Calculated properties

Janus SnSSe [P3m1, no. 156], +1% biaxial strain in the (0001) plane; GW (G0W0@PBE); calculated minimum direct energy gap 1.523 eV
MgAuF<sub>3</sub> [Pm-3m, no. 221]; LDA (remark: doubtful: it includes the strain energy of another functional's geometry); formation energy from the elements -2.25 eV per atom
hafnium(IV) silicate [Fmmm, no. 69], -0.8% uniaxial strain along [010]; optB88-vdW; electron effective mass m* 0.74 m0
SnGe<sub>3</sub>O<sub>8</sub> [Cmmm, no. 65], +2.4% uniaxial strain along [010], other dimensions held; GGA-PBEsol; hole effective mass (harmonic mean over directions) 1.395 m0; strain energy 7.388 meV atom⁻¹; axial stress under uniaxial loading (tensile positive) 9.766 GPa
cuprite (red copper oxide), -1.2% biaxial strain in the (001) plane; MACE-MPA-0 (machine-learned potential); strain energy 0.726 meV atom⁻¹; average of the two in-plane principal stresses (tension taken as positive) -0.707 GPa
InGaS<sub>2</sub> [R3m, no. 160]; PBE+D3(BJ); hole effective mass (harmonic mean over directions) 0.307 m0
silver cobaltite [R-3m, no. 166], +1.5% uniaxial strain along [0001], other dimensions held; GGA-PBEsol; lowest zone-center optical phonon frequency (negative if imaginary) 88.50 cm⁻¹
rocksalt rubidium chloride [Fm-3m, no. 225]; revPBE; calculated minimum direct energy gap 5.373 eV [measured: band gap 8.2 eV (NaCl type)]
Zn<sub>5</sub>Se<sub>4</sub>Te [I-4m2, no. 119]; GGA-PBEsol; calculated band gap 0.99 eV
SnAl2 [Immm]; GGA-PBE; first-shell Al bond distance (max.) 3.219 angstrom
RuCoSi<sub>4</sub> [P4/mmm, no. 123]; SevenNet-l3i5 (machine-learned potential) (remark: doubtful: it relaxed to a cell whose proportions differ from the given one's by over 8%); volume 13.9 A^3/atom
Zn<sub>2</sub>STe [P-4m2, no. 115], -0.75% biaxial strain in the (110) plane; GGA-PBE (remark: without LO-TO splitting); maximum zone-center phonon frequency (no LO-TO splitting) 250 cm⁻¹
InBGaAl2N5 [R3m]; PET-OMAD-S (machine-learned potential); single-crystal elastic constant C11 181.2 GPa; single-crystal elastic constant C12 254.6 GPa; single-crystal elastic constant C13 92.99 GPa; single-crystal elastic constant C33 455.1 GPa; single-crystal elastic constant C44 65.25 GPa
VNbCN [R3m, no. 160], -2.4% biaxial strain in the (0001) plane, other dimensions held; MACE-MPA-0 (machine-learned potential); strain energy 22.35 meV atom⁻¹; average of the two in-plane principal stresses (tension taken as positive) -15.83 GPa
NdPt5 [P6/mmm]; revPBE; magnetic moment per atom 0.52 μB/atom
L10 FeNi [P4/mmm, no. 123]; GGA-PBEsol; DOS within ~0.2 eV of E<sub>F</sub> 0.612 states/eV per atom; average band velocity magnitude at E<sub>F</sub> 4.765 10⁵ m/s; spin polarization near the Fermi level -38.58 %; largest atomic spin magnetic moment 2.591 μB; E − E(CuPt-type) -69.13 meV atom⁻¹ [measured: Fe0.5Ni0.5 (alloy, Fm-3m): ordered moment 2.54 μB (single crystal, for Fe, 300 K, disordered, neutron scattering)]
WMoTe<sub>4</sub>, nanosheet, +3% uniaxial strain along a shortest lattice vector; GGA-PBE (remark: doubtful: the k-points may have missed a band edge, or a crossing of bands); hole effective mass (harmonic mean over directions) 0.525 m0
YPbPS [P4/mmm, no. 123], -3% biaxial strain in the (001) plane; GGA-PBE (remark: doubtful); DOS within ~0.2 eV of E<sub>F</sub> 0.043 states/eV per atom
K<sub>2</sub>As<sub>2</sub>SnS<sub>6</sub> [P-3, no. 147], -0.75% uniaxial strain along [11-20]; HSE03; calculated band gap 1.91 eV [measured: K2As2SnS6 (P-3): optical gap 1.89 eV (at an unstated temperature, by diffuse reflectance, on a powder)]
AsAl<sub>2</sub>BN<sub>4</sub> [Pm, no. 6], +1.5% biaxial strain in the (001) plane; WC; hole effective mass (harmonic mean over directions) 1.338 m0
SnSi<sub>11</sub> [Pmm2, no. 25], on the lattice of GeSi11; r²SCAN; mean nearest-neighbour (NN) spacing 2.339 angstrom; average Sn-site bond length (4 nearest neighbors) 2.516 angstrom
double perovskite Ba<sub>2</sub>ScNbO<sub>6</sub>; SevenNet-0 (machine-learned potential); formation energy from the elements -3.12 eV per atom
O3-type sodium cobalt oxide, -3% uniaxial strain along [0001]; LDA; calculated band gap 0.70 eV
Hg2CrO3 [C2/c]; r²SCAN; largest atomic spin magnetic moment 2.780 μB